{"formula": "MgScTe2I", "sg": "No. 119", "xc": "HSE", "theoretical band gap [eV]": 1.65}
{"formula": "WMoCo6", "sg": "No. 187", "case": "ε_[11-20] = +3%, uniaxial", "xc": "DFT-LDA", "net moment [μB per atom]": 0.15}
{"formula": "TiW3", "sg": "No. 10", "xc": "GGA-PBE", "density [g/cm³]": 15.48, "mean distance to the nearest neighbour [Å]": 2.723, "lattice constant a [Å]": 2.778, "lattice constant b [Å]": 4.483, "lattice constant c [Å]": 5.249, "β of the conventional cell [°]": 100.4}
{"formula": "reidite (zirconium orthosilicate)", "case": "+2% biaxial strain parallel to (100), zero out-of-plane strain", "observed": "unstrained ZrSiO4 (phase not stated): band gap = 6.5 eV (approximate)", "xc": "WC", "theoretical band gap [eV]": 4.06}
{"formula": "CaTl2Si2", "sg": "No. 99", "case": "(110)-plane biaxial strain: -0.5%", "xc": "revPBE+D3(BJ)", "energy relative to the unstrained cell [meV/atom]": 0.301, "mean in-plane stress, positive in tension [GPa]": -0.345}
{"formula": "w-boron nitride", "sg": "No. 186", "observed": "Knoop hardness = 33.3 GPa (Knoop microhardness), longitudinal speed of sound = 16000 m/s (wurtzite, orientational average, inelastic X-ray scattering), transverse speed of sound = 11450 m/s (wurtzite, orientational average, inelastic X-ray scattering), Debye temperature = 1460 K (w-BN (wurtzite)); BN (F-43m): Poisson's ratio = 0.12 (single crystal, dense-aggregate value from single-crystal elastic constants)", "xc": "PET-OMat-S (machine-learned potential)", "elastic constant C44 [GPa]": 320.7, "Poisson's ratio (Hill average)": 0.113, "Vickers hardness (empirical estimate) [GPa]": 56.81, "longitudinal speed of sound in a polycrystal [km/s]": 15.79, "transverse speed of sound in a polycrystal [km/s]": 10.44, "elastic Debye temperature [K]": 1875}
{"formula": "Zr5Al2C3", "sg": "No. 166", "case": "ε_[11-20] = -3%, uniaxial", "xc": "GGA-PBEsol", "theoretical band gap [eV]": 0.00}
{"formula": "La2AlGaO6", "sg": "No. 148", "case": "under an applied pressure of 5 GPa", "xc": "GGA-PBEsol", "theoretical smallest direct gap [eV]": 4.403}
{"formula": "YSc2GaN4", "sg": "I4/mmm", "case": "-2% biaxial strain in the (100) plane", "xc": "GGA-PBEsol", "lattice constant c [Å]": 8.650, "density [g/cm³]": 5.562, "mean distance to the nearest neighbour [Å]": 2.125, "shortest distance from Sc to its first shell of neighbours [Å]": 2.156, "longest distance from Sc to its first shell of neighbours [Å]": 2.336, "strain normal to the (100) plane [%]": 1.398}
{"formula": "nickel monoaluminide", "sg": "No. 123", "case": "constrained to the TiAl lattice", "observed": "unstrained NiAl (Pm-3m): bulk modulus = 158 GPa", "xc": "GGA-PBEsol", "bulk modulus [GPa]": 31}
{"formula": "elemental iron", "sg": "No. 225", "observed": "Fe (bcc, Im-3m): Young's modulus = 200 GPa (298 K); Fe (phase not stated): Poisson's ratio = 0.285 (80 K); Fe (α, bcc, Im-3m): shear modulus = 84 GPa", "xc": "PET-OMat-S (machine-learned potential)", "shear modulus (Hill average) [GPa]": 99.83, "Young's modulus (Hill average) [GPa]": 229.0, "elastic constant C11 [GPa]": 168.1, "elastic constant C12 [GPa]": 78.24, "elastic constant C44 [GPa]": 169.0, "Poisson's ratio (Hill average)": 0.147}
{"formula": "CuAu-ordered InGaSb2", "xc": "GGA-PBEsol", "volume [Å³ per atom]": 31.6}
{"formula": "EuBaTi2O6", "sg": "No. 123", "xc": "GGA-PBEsol", "density [g/cm³]": 6.578, "mean distance to the nearest neighbour [Å]": 2.111, "lattice constant a [Å]": 3.933, "lattice constant c [Å]": 7.849, "mean distance from the Ba site to its 12 nearest neighbours [Å]": 2.832}
{"formula": "Tl2Ga2SeTe3", "sg": "Fmm2", "case": "+2% biaxial strain in the (100) plane, other dimensions held", "xc": "DFT-LDA", "energy relative to the unstrained cell [meV/atom]": 4.702, "mean in-plane stress, positive in tension [GPa]": 1.272}
{"formula": "Sr2Bi2O4BrCl", "sg": "No. 38", "case": "-2.25% biaxial strain parallel to (001), zero out-of-plane strain", "xc": "GGA-PBEsol", "theoretical band gap [eV]": 3.26}
{"formula": "LiNaIn2Se4", "sg": "No. 82", "xc": "GGA-PBEsol", "hole mass (harmonic mean over directions) [m_e]": 0.480}
{"formula": "η-Cu2In", "sg": "P63/mmc", "case": "at 7.5 GPa", "observed": "Cu2In (Ni2In type, P63/mmc) at ambient pressure: a = 4.278, c = 5.249 Å", "xc": "r²SCAN", "lattice constant a [Å]": 4.337, "lattice constant c [Å]": 5.192, "density [g/cm³]": 9.498, "mean distance to the nearest neighbour [Å]": 2.535, "shortest distance from In to its first shell of neighbours [Å]": 2.504, "longest distance from In to its first shell of neighbours [Å]": 2.821}
{"formula": "Sr2HfTiO6", "sg": "No. 83", "xc": "GGA-PBEsol", "lattice constant a [Å]": 5.598, "lattice constant c [Å]": 4.046, "density [g/cm³]": 6.516, "mean distance to the nearest neighbour [Å]": 2.107}
{"formula": "lanthanum hexaboride", "sg": "No. 221", "case": "constrained to the EuB6 lattice", "xc": "PET-OMat-S (machine-learned potential)", "lowest optical phonon at the zone centre (negative if imaginary) [cm⁻¹]": 173.0}
{"formula": "wurtzite indium(III) nitride", "observed": "C12 = 104 GPa (298 K); InN (P63mc): C11 = 225 GPa (film, grazing-incidence inelastic x-ray scattering), C13 = 108 GPa (film, grazing-incidence inelastic x-ray scattering), C33 = 265 GPa (film, grazing-incidence inelastic x-ray scattering)", "xc": "r2SCAN+rVV10", "shear modulus (Hill average) [GPa]": 55.65, "Young's modulus (Hill average) [GPa]": 147.8, "elastic constant C11 [GPa]": 224.5, "elastic constant C12 [GPa]": 114.2, "elastic constant C13 [GPa]": 94.84, "elastic constant C33 [GPa]": 231.3}
{"formula": "EuS", "sg": "Fm-3m", "observed": "band gap = 1.6 eV (4f level to conduction band, approximate)", "xc": "r²SCAN", "theoretical band gap [eV]": 0.00}
{"formula": "Rb2PtI6", "sg": "Fm-3m", "case": "+1.5% biaxial strain in the (001) plane", "xc": "r²SCAN", "remark": "without LO-TO splitting", "top optical phonon [cm⁻¹]": 178}
{"formula": "purple plague (AuAl2)", "sg": "Fm-3m", "case": "-0.8% uniaxial strain along [001]", "xc": "EAM (force field)", "lowest optical phonon at the zone centre (negative if imaginary) [cm⁻¹]": 163.7}
{"formula": "SnNb2CGe2", "sg": "I-4m2", "xc": "PET-OMAD-S (machine-learned potential)", "volume [Å³ per atom]": 19.9}
{"formula": "Ta6FeNi", "sg": "No. 200", "xc": "SevenNet-l3i5 (machine-learned potential)", "volume [Å³ per atom]": 16.8}
{"formula": "Zr4GeO10", "sg": "Immm", "xc": "GGA-PBEsol", "remark": "doubtful", "hole mass (harmonic mean over directions) [m_e]": 0.900}
{"formula": "hafnium titanate", "sg": "No. 7", "xc": "GGA-PBE", "remark": "doubtful: the k-points may have missed a band edge, or a crossing of bands", "mean electron mass [electron masses]": 2.08}
{"formula": "W2GeSi3", "sg": "No. 65", "xc": "GGA-PBEsol", "longest distance from Si to its first shell of neighbours [Å]": 2.677}
{"formula": "InGaS2", "sg": "No. 187", "case": "ε_[0001] = -1.2%, uniaxial", "xc": "PBE+D3(BJ)", "volume [Å³ per atom]": 23.4}
{"formula": "CuSnO2", "sg": "No. 99", "xc": "r2SCAN+rVV10", "remark": "doubtful: it relaxed to a cell whose proportions differ from the given one's by over 8%", "volume [Å³ per atom]": 15.8}
{"formula": "InB3N4", "sg": "P-6m2", "xc": "rev-vdW-DF2", "density [g/cm³]": 3.483, "mean distance to the nearest neighbour [Å]": 1.702, "lattice constant a [Å]": 2.947, "lattice constant c [Å]": 12.88, "mean distance from the In site to its 3 nearest neighbours [Å]": 1.702}
{"formula": "cesium monoxide", "sg": "No. 166", "case": "ε_[1-100] = +3%, uniaxial", "observed": "unstrained Cs2O (R-3m): volume = 33.10 Å³/atom (diffraction)", "xc": "GGA-PBE", "volume [Å³ per atom]": 39.8}